{"compound": "Mo1 Se1 Te1", "space_group": "R3m", "method": "LDA", "volume per atom [Å³ per atom]": 22}
{"compound": "Ag1 Mg2", "space_group": "P63/mmc", "method": "GGA-PBEsol", "volume per atom [Å³ per atom]": 20}
{"compound": "hexagonal LaCl3", "method": "r²SCAN", "volume per atom [Å³ per atom]": 27}
{"compound": "Na1 Rb1 S3", "space_group": "Cmc21", "method": "revTPSS", "volume per atom [Å³ per atom]": 29}
{"compound": "zinc-blende ZnSe", "space_group": "F-43m", "experimental value": "volume = 22.76 Å³/atom (diffraction)", "method": "PET-OMat-S (machine-learned potential)", "volume per atom [Å³ per atom]": 24}
{"compound": "Co6 Ge2 Mg1 Si4", "space_group": "P3m1", "method": "PET-OMat-S (machine-learned potential)", "volume per atom [Å³ per atom]": 12}
{"compound": "ordered GaTe0.25Se0.25S0.5", "space_group": "Pm", "method": "GGA-PBE", "volume per atom [Å³ per atom]": 27}
{"compound": "pyrite-type PdSb2", "experimental value": "volume = 22.51 Å³/atom (diffraction)", "method": "SevenNet-0 (machine-learned potential)", "volume per atom [Å³ per atom]": 24}